We ran DFT-r2SCAN on wurtzite MgS (space group P63mc) and found that its cell volume per atom is 22.7 Å³ per atom. As measured, MgS (Fm-3m) has a volume of 17.61 Å³/atom (diffraction).